compound; symmetry; system; theory; result; lab value
trigonal O6 Sn1 V2; P321, #150; -; DFT (r2SCAN); "highest magnetic moment on any atom 0.82 Bohr magnetons; volume magnetization μ0M 0.25 T; ferromagnetic stabilization energy relative to the lowest competing magnetic order 8 meV per magnetic atom"; -
tetragonal Co1 Pd1 Zn2; P4/mmm, #123; double counting: fixed, bands: r2scan, kelvin: 600; r2SCAN+DMFT at 600 K with a fixed double counting, paramagnetic; "energy gap from paramagnetic DMFT 0.0 eV; maximum single-axis long-lived local moment of the paramagnetic phase from DMFT 0.50 Bohr magnetons; largest instantaneous local magnetic moment along one axis from DMFT 1.35 Bohr magnetons"; -
monoclinic F6 S2 Sb1; P2_1/c, #14; -; hybrid DFT (HSE06); calculated Eg 3.3 eV; -
orthorhombic Cd2 Hg1 Se2 Te1; Imm2, #44; -; HSE06 with spin-orbit coupling; "ΔEg (smallest vertical gap minus band gap, HSE06 with SOC) 0.00 eV; HSE06 band gap reduction due to spin-orbit coupling 0.16 eV"; -
monoclinic Cu1 Fe1 La2 O6; P2_1/c, #14; -; hybrid DFT (HSE06); "calculated lowest direct bandgap 1.91 eV; crystallographic density Dx 6.96 g/cm³; decomposition energy ΔEd (compound minus competing phases) 24 meV/atom"; -
rhombohedral Co2 Mn1 Si2; R-3m, #166; spin polarization neglected; DFT (r2SCAN); ΔHf -0.1 eV per atom; -
FePdF6; C2/c; -; r2SCAN+U; "largest altermagnetic splitting between spin-up and spin-down bands 0.21 eV; average altermagnetic spin splitting 0.067 eV; energy of the lowest non-altermagnetic order relative to the lowest altermagnetic order 0.0 meV per magnetic atom"; -
orthorhombic O5 Sc6; Cmmm, #65; -; DFT (r2SCAN); magnetization M 0.0 μB per atom; -
Zn7Fe22O40; P1; -; r2SCAN+U; "crystallographic density Dx 5.16 g/cm³; decomposition energy ΔEd (compound minus competing phases) 20 meV/atom"; -
cubic K2 Si8 Sr3; P-43m, #215; -; DFT (r2SCAN); "crystallographic density Dx 2.46 g/cm³; decomposition energy ΔEd (compound minus competing phases) 140 meV/atom; cohesive energy per atom 3.62 eV per atom"; -
monoclinic F7 Pt1 Ti1; C2, #5; -; r2SCAN+rVV10; cell volume per atom 13 Å³/atom; -
monoclinic Co1 In1 Sn2; Cm, #8; -; DFT (r2SCAN); "crystallographic density Dx 7.98 g/cm³; decomposition energy ΔEd (compound minus competing phases) 47 meV/atom; cohesive energy per atom 3.37 eV per atom; Fermi-level density of states 0.31 per eV per atom"; -
orthorhombic Mg2 O4 Si1; Fddd, #70; -; DFT (r2SCAN); cell volume per atom 14 Å³/atom; Mg2 O4 Si1 (Pnma): volume = 10.37 Å³/atom (295 K, diffraction)
BeGe2P2; P21; -; r2SCAN+rVV10; cell volume per atom 18 Å³/atom; -
orthorhombic Be1 C1 N2; Pca2_1, #29; -; DFT (r2SCAN); magnetization M 0.0 μB per atom; -
monoclinic Al2 Cu1 Mn2 Ni1; C2/m, #12; -; DFT (r2SCAN); magnetization M 0.0 μB per atom; -